Br6NiSr [#148] by HSE06 => bulk modulus B 21 GPa
Fe3Ir2Ni3Pt4 [#10] by PBEsol => average DOS within approximately ±0.4 eV of the Fermi level 1.044 states/eV per atom, spin polarization P close to the Fermi level -11.79 %, highest spin magnetic moment among all atomic sites 3.083 μ_B
ordered Pd5AuSe0.5S0.5 [#139], under uniaxial strain of +1% in the [001] direction by mTASK => average DOS within approximately ±0.4 eV of the Fermi level 0.568 states/eV per atom
BW [#141], lattice fixed to that of MnB by HISS => calculated E_gap 0.00 eV [measured: unstrained BW (Cmcm): band gap 0 eV (a metal, no gap)]
MgNbRh2 [#225] by HSE06 => calculated E_gap 0.00 eV
FeMoP2Sr [#119] by HSE06 => shear sound speed (polycrystalline) 2.684 km/s, Debye temperature Θ_D from the average sound velocity 336.2 K
BPt2 [#58] by r2SCAN => mean atomic volume 13.1 Å^3/atom
Heusler TiFe2Sn [Fm-3m] by AM05 => average DOS within approximately ±0.2 eV of the Fermi level 0.279 states/eV per atom, mean Fermi speed 1.539 10⁵ m/s
Se6SnVZr [#156] by MGGAC => magnetic moment per atom 0.11 μB/atom
PdF2-type F2Ni [#205], parallel spins by OFR2 => highest spin magnetic moment among all atomic sites 1.725 μ_B [measured: F2Ni (tetragonal, P42/mnm): ordered moment 2 μB (for Ni, 23 K)]
In2S3 [#9], under uniaxial strain of -4.5% in the [010] direction by HSE06 => calculated E_gap 2.73 eV [measured: unstrained In2S3 (β, I41/amd): band gap 2.0 eV]
AgInSe2 [#84] by r2SCAN => mean atomic volume 33.6 Å^3/atom [measured: AgInSe2 (I-42d): volume 27.27 Å³/atom (diffraction)]
Ag2Br6W [#148], (0001) biaxial strain, ε_∥ = +1.5%, ε_⊥ = 0 by r2SCAN+rVV10 => E(ε) − E(0) 1.880 meV per atom, average in-plane stress (σ_xx + σ_yy)/2 (tensile > 0) 0.831 GPa
FeGeHfRu [#216] by SCAN+rVV10 => mean atomic volume 13.8 Å^3/atom
CoIr5Si3 [I-4m2] by rev-vdW-DF2 => calculated E_gap 0.00 eV
Cu2Pd4SiY [#166], biaxially strained by +1.5% in the (0001) plane by v2-sregTM => calculated E_gap 0.00 eV
F2I2Ru [#65] by PBEsol (remark: not the ground state) => highest spin magnetic moment among all atomic sites 0.172 μ_B
MnNi2 [#8] by SevenNet-0 (machine-learned potential) => lowest zone-center optical phonon frequency (negative if imaginary) 114.9 cm⁻¹
AgInTe2 [I-42d] by HSE06 => calculated min. direct gap 0.986 eV [measured: smallest direct gap 1.12 eV (300 K, absorption)]
C8Cr3Hf2Ta3 [#10] by HSE06 => calculated E_gap 0.00 eV
CdS [#156] by PBEsol => formation energy per atom -0.62 eV/atom [measured: CdS (P63mc): formation enthalpy -161.9 kJ/mol (single crystal, 298 K)]
Au4Ba2GaZn3 [#115] by LDA => calculated E_gap 0.00 eV
Al4AsNSb2 [#156] by HSE06 => average DOS within approximately ±0.2 eV of the Fermi level 0.101 states/eV per atom
Sn2GePb [P-6m2] by r2SCAN => average DOS within approximately ±0.2 eV of the Fermi level 0.146 states/eV per atom